At the LDA level, a 2D form of 1T-hafnium diselenide (space group P-3m1, #164) (1 layer) shows an ionization potential of 5.58 eV.
At the LDA level, the (110) surface of TiHfCN (space group P4/mmm) (9.0 Å film) (remark: doubtful: it includes the strain energy of another functional's geometry) shows a surface energy of 1.80 J/m².
According to PBE, C3GeSi4 (space group P-43m, #215) (remark: doubtful: it includes the strain energy of another functional's geometry) has an energy of mixing from SiC and SiGe in the F-43m structure of 408.9 meV/atom.
At the HSE06@PBE level, a (0001)-oriented surface of corundum-type indium oxide (7.3 Å film) shows an electron affinity of 4.90 eV. As measured, In2O3 (Ia-3) has an electron affinity of 4.5 eV.
At the PBE level, a neutral Se vacancy in Cd2SeTe (space group R3m) (28-atom cell, from the pure elements) (remark: doubtful: it includes the strain energy of another functional's geometry) shows a formation energy of 2.41 eV.
At the PBEsol level, a (001)-oriented surface of sulfur (S) (space group Pm-3m, #221) (5.1 Å film) shows a mean distance to the nearest neighbour of 2.538 Å, a distance between the film's outermost nuclei of 2.665 Å and a shortest distance between two atoms of 2.538 Å.
At the PBE level, In2AlGaO6 (space group R3) shows a hole mass (harmonic mean over directions) of 1.716 m_e.
At the r2SCAN level, a 2D form of boron nitride (BN) (space group P-6m2, #187) (1 layer) shows a calculated smallest direct gap of 5.370 eV. Experiment gives BN (hexagonal (layered), P63/mmc) a smallest direct gap of 6.42 eV (film, 300 K, photocurrent excitation spectroscopy).
At the PET-MAD-S 1.6+D3(BJ) (machine-learned potential) level, a (11-20)-oriented surface of AlBN2 (space group P3m1, #156) (7.1 Å film) shows a surface energy of 1.36 J/m².
At the PBE+D3(BJ) level, PtSSe (space group C2/m) shows a density of states within about 0.4 eV of the Fermi level of 0.191 states/eV per atom.
According to LDA, CaCu5 (space group P6/mmm, #191) has a volume of 13.8 Å³ per atom.
According to PBEsol, CoCuPt (space group P3m1, #156) has a formation energy of 0.04 eV per atom.